Calculated properties

According to DD-r²SCANH, Y2SSe2 in Immm, No. 71 (-3% biaxial strain parallel to (100)) has a calculated band gap Eg of 2.2 eV. According to MACE-MPA-0 (machine-learned potential), ScNi4Cu in F-43m, No. 216 has a polycrystalline longitudinal elastic wave velocity vl of 5.734 km s⁻¹, an isotropic aggregate VS of 3.031 km s⁻¹ and a Debye temperature ΘD from the average sound velocity of 432.1 K. At the HSE06 hybrid DFT level, Zr4AuCu in Cmmm (remark: without LO-TO splitting) shows a highest Γ-point phonon frequency of 220 cm⁻¹. At the PBEsol+D3 level, Cu3AgCl4 in I-42m shows an enthalpy of formation of -0.4 eV atom⁻¹. At the r2SCAN meta-GGA level, SrAl2Ge2O8 in P-3, No. 147 shows an a-axis length of 5.314 angstrom, a c-axis lattice parameter of 7.766 angstrom, a ρ_calc of 3.627 g/cm3, a mean distance to the closest neighbouring atom of 1.796 angstrom and a mean separation ⟨d⟩ between aluminum and its 4 closest neighbors of 1.752 angstrom. At the DFT (PBEsol) level, NbPd5Zn in P4/mmm, No. 123 shows an elastic constant C33 of 214.6 GPa, an elastic constant C44 of 97.81 GPa, a Voigt-Reuss-Hill Poisson ratio ν_VRH of 0.307, a polycrystalline longitudinal elastic wave velocity vl of 5.122 km s⁻¹, an isotropic aggregate VS of 2.701 km s⁻¹ and a Debye temperature ΘD from the average sound velocity of 361.7 K. At the r2SCAN meta-GGA level, Lu3As2Bi in P-3m1, No. 164 shows a calculated band gap Eg of 0.0 eV. According to PET-MAD-S 1.6 (machine-learned potential), wurtzite MgO in P63mc has an average volume per atom of 12 Å³/atom. Experimentally, MgO (Fm-3m) has a volume of 9.35 Å³/atom (300 K, diffraction). At the MACE-MPA-0 (machine-learned potential) level, Ta2W3Ni in R-3m shows a lowest Γ-point phonon frequency excluding acoustic modes (imaginary reported as negative) of 64.78 cm⁻¹. According to DFT (PBEsol), Y2LaCu in P4mm, No. 99 has a density of states within about 0.2 eV of the Fermi energy of 1.458 states/eV per atom, an average band velocity magnitude at EF of 2.693 10⁵ m/s, an isotropic shear modulus μ (Hill approximation) of 21.56 GPa, an E_VRH of 56.01 GPa, an elastic constant C11 of 77.58 GPa and an elastic constant C12 of 29.13 GPa. At the PET-OMat-S (machine-learned potential) level, In3Al2N4As in R3m (-3% biaxial strain in the (10-10) plane) shows a strain energy per atom of 17.31 meV/atom and a direction-averaged in-plane stress σip (positive for tension) of -5.816 GPa. According to HISS, TaAu in Cmme, No. 67 has a density of states within about 0.2 eV of the Fermi energy of 0.542 states/eV per atom and an average band velocity magnitude at EF of 6.256 10⁵ m/s. At the DFT (PBEsol) level, Mo4N3 in I4/mmm, No. 139 (remark: without LO-TO splitting) shows a highest Γ-point phonon frequency of 623 cm⁻¹. According to r2SCAN meta-GGA, Sc2Zr2Si3GeAs4 in Fmm2, No. 42 has a mean separation ⟨d⟩ between silicon and its 8 closest neighbors of 2.736 angstrom. According to HSE06 hybrid DFT, Y3BiO4Se2 in Amm2, No. 38 has an average volume per atom of 18 Å³/atom. At the DFT-LDA level, BaAu2 in P6/mmm, No. 191 shows a density of states within about 0.2 eV of the Fermi energy of 0.358 states/eV per atom. At the PET-OMat-S (machine-learned potential) level, MgTiPtPd in F-43m, No. 216 shows an isotropic shear modulus μ (Hill approximation) of 33.48 GPa, an E_VRH of 92.93 GPa, an elastic constant C11 of 152.8 GPa, an elastic constant C12 of 131.0 GPa, an elastic constant C44 of 67.62 GPa and a Voigt-Reuss-Hill Poisson ratio ν_VRH of 0.388. According to PET-OMat-S (machine-learned potential), Sc3Pt2Zn in P4/mmm, No. 123 has an isotropic shear modulus μ (Hill approximation) of 44.91 GPa, an E_VRH of 118.4 GPa, an elastic constant C11 of 155.5 GPa, an elastic constant C12 of 100.2 GPa, an elastic constant C13 of 79.71 GPa and an elastic constant C33 of 147.9 GPa. At the DFT-LDA level, GaBP2 in P3m1, No. 156 (+3% biaxial strain parallel to (0001)) shows an average volume per atom of 16 Å³/atom. At the PET-MAD-S 1.6 (machine-learned potential) level, InGa4P2Sb3 in R3m, No. 160 shows an isotropic shear modulus μ (Hill approximation) of 32.64 GPa, an E_VRH of 82.08 GPa, an elastic constant C11 of 103.4 GPa, an elastic constant C12 of 34.44 GPa, an elastic constant C13 of 28.47 GPa and an elastic constant C33 of 118.1 GPa. According to HSE06 hybrid DFT, YAlO3 in R-3c, No. 167 (-1.2% biaxial strain parallel to (0001)) has an out-of-plane strain ε⊥ for the (0001) orientation of 0.605 %. According to DFT (PBEsol), CaNi2As2 in P-3m1 has an enthalpy of formation of -0.6 eV atom⁻¹. According to DFT (PBEsol), LiSb3O4F2 in Amm2, No. 38 has an average volume per atom of 16 Å³/atom. According to DFT (PBEsol), Mg2Zn5STe6 in R3m, No. 160 has an average volume per atom of 28 Å³/atom. At the HSE06 hybrid DFT level, BeHg3S4 in I-42m, No. 121 (+0.5% biaxial strain parallel to (001)) shows a calculated band gap Eg of 1.4 eV. At the mBEEF level, Gd6TeO12 in R-3, No. 148 shows a calculated band gap Eg of 2.8 eV. According to r2SCAN meta-GGA, Zr2TaIr in P42/mmc has a ρ_calc of 12.36 g/cm3, a mean distance to the closest neighbouring atom of 2.701 angstrom, an a-axis length of 5.319 angstrom, a c-axis lattice parameter of 5.279 angstrom and an average nearest-neighbor distance at the 14-coordinate Zr site of 3.085 angstrom. According to DFT (PBEsol), La2InTe in Cmcm, No. 63 (remark: without LO-TO splitting) has a highest Γ-point phonon frequency of 150 cm⁻¹. At the DFT (PBEsol) level, CsRbCd2As2 in P4mm (remark: doubtful: the gap is so narrow that the bands may be inverted) shows a me* of 0.06 m_e. At the AM05 level, TaNbAu3 in Cmcm shows a density of states within about 0.2 eV of the Fermi energy of 0.675 states/eV per atom. According to MS0, NbN in Pm-3m, No. 221 has an average volume per atom of 13 Å³/atom. When NbN (Fm-3m) is measured, the volume is 10.57 Å³/atom (diffraction). According to rev-vdW-DF2, CrSi2 in Fddd, No. 70 (biaxially strained by +3% in the (001) plane, cell otherwise fixed) has a strain energy per atom of 25.70 meV/atom and a direction-averaged in-plane stress σip (positive for tension) of 10.65 GPa.